Calculated properties

According to DFT-PBEsol, tetragonal ordered PbHf0.5Zr0.5O3 in I4mm, #107 has a hole mass (harmonic mean over directions) of 0.563 m_e.

According to DFT-PBE, PbZn5S3Se3 in P3m1 (on the lattice of CdZn5S3Se3) has a hole mass (harmonic mean over directions) of 0.734 m_e.

According to DFT-PBEsol, orthorhombic Ag5PS4Cl2 in Amm2, #38 (uniaxial strain ∥ [001]: +3%) has a hole mass (harmonic mean over directions) of 1.390 m_e, an energy relative to the unstrained cell of 1.398 meV/atom and a uniaxial stress, positive in tension of 0.745 GPa.

At the DFT (LDA) level, tetragonal CdSnO2 in P4/nmm, #129 shows a hole mass (harmonic mean over directions) of 0.797 m_e.

According to DFT-PBE, hexagonal ZnS (uniaxial strain ∥ [11-20]: -2.4%) has a hole mass (harmonic mean over directions) of 0.450 m_e. Experimentally, unstrained ZnS (P63mc) has a hole mass of 1.4 m_e (along c, top).

At the SCAN level, β-NaS ((11-20) in-plane biaxial strain of +3%) (remark: doubtful) shows a hole mass (harmonic mean over directions) of 1.002 m_e.

At the DFT (LDA) level, monoclinic ordered Mg0.25Zn0.75Se0.5Te0.5 in Pm, #6 (remark: doubtful) shows a hole mass (harmonic mean over directions) of 0.497 m_e.

According to SCAN, monoclinic ordered Ga0.75Al0.25As in Pm, #6 (+3% shear deformation between [001] and [100]) has a hole mass (harmonic mean over directions) of 0.125 m_e.

According to DFT-PBE, SnSi3C4 in P-43m (-0.5% biaxial strain in the (111) plane) has a hole mass (harmonic mean over directions) of 0.609 m_e, an energy relative to the unstrained cell of 0.943 meV/atom and a mean in-plane stress, positive in tension of -2.438 GPa.

At the TPSS level, a nanosheet of InSe (biaxial strain ε_∥ = -0.75%) shows a hole mass (harmonic mean over directions) of 4.445 m_e, an energy relative to the unstrained cell of 1.010 meV/atom and a mean in-plane stress, positive in tension of -0.488 N/m.

According to DFT-PBE, tetragonal ordered PbHf0.5Ti0.5O3 in P4/mmm, #123 has a hole mass (harmonic mean over directions) of 0.437 m_e.

At the DFT-PBEsol level, SiO2 in C2/c (-4.5% uniaxial strain along [010]) (remark: doubtful) shows a hole mass (harmonic mean over directions) of 3.547 m_e.

According to PW91, monoclinic NaOH (under biaxial strain of +2.25% in the (010) plane, other dimensions fixed) (remark: doubtful) has a hole mass (harmonic mean over directions) of 1.393 m_e.

According to DFT-PBE, cubic KTaO3 (remark: doubtful) has a hole mass (harmonic mean over directions) of 1.514 m_e.

According to DFT-PBEsol, tetragonal Pb2GaNbO6 in P4/mmm, #123 ((100) in-plane biaxial strain of +0.5%) has a hole mass (harmonic mean over directions) of 0.468 m_e, an energy relative to the unstrained cell of 0.520 meV/atom and a mean in-plane stress, positive in tension of 1.631 GPa.

At the revPBE level, Ga2Al3BN6 in P3m1 shows a hole mass (harmonic mean over directions) of 0.780 m_e.

At the GLLB-SC level, PbCdS2 in P3m1 (at 1 GPa) (remark: doubtful) shows a hole mass (harmonic mean over directions) of 0.752 m_e.

At the PBE+D3 level, hexagonal ordered InGa0.5Al0.5O3 in P-6m2, #187 ((0001) in-plane biaxial strain of -1.5%) (remark: doubtful) shows a hole mass (harmonic mean over directions) of 2.082 m_e.

At the DFT-PBEsol level, K2GeAs2 in Ibam (+3% biaxial strain in the (001) plane, other dimensions held) shows a hole mass (harmonic mean over directions) of 0.997 m_e, an energy relative to the unstrained cell of 6.882 meV/atom and a mean in-plane stress, positive in tension of 1.279 GPa.

According to DFT-PBEsol, trigonal MgCd5Se3Te3 in P3m1, #156 (uniaxial strain ∥ [0001]: +0.5%) (remark: doubtful: the gap is so narrow that the bands may be inverted) has a hole mass (harmonic mean over directions) of 0.174 m_e.

At the DFT-PBEsol level, trigonal InYO3 in P3m1, #156 (remark: doubtful) shows a hole mass (harmonic mean over directions) of 0.965 m_e.

According to r²SCAN+D3(BJ), NaLiC2 in Imm2 (+3% biaxial strain in the (010) plane) has a hole mass (harmonic mean over directions) of 2.071 m_e, an energy relative to the unstrained cell of 4.856 meV/atom and a mean in-plane stress, positive in tension of 1.686 GPa.

At the AM05 level, monoclinic CrMoO6 in P2_1/m, #11 ((001) in-plane biaxial strain of -0.75%) shows a hole mass (harmonic mean over directions) of 1.834 m_e.

At the DFT (LDA) level, rhombohedral ordered Mg0.4Cd0.2Zn0.4O in R3m, #160 ((10-10) in-plane biaxial strain of +0.75%) shows a hole mass (harmonic mean over directions) of 0.530 m_e, an energy relative to the unstrained cell of 0.786 meV/atom and a mean in-plane stress, positive in tension of 1.375 GPa.